Computed values

According to SCAN, NaGeBiTe3 [P3m1] (+2% uniaxial strain along [0001]) has a harmonic average of the effective mass of holes over crystal directions of 0.433 m_e.
At the PET-OMAD-S (machine-learned potential) level, HgS [P42/mnm] shows an atomic volume of 26.6 Å³/atom. As measured, HgS (F-43m) has a volume of 25.05 Å³/atom (diffraction).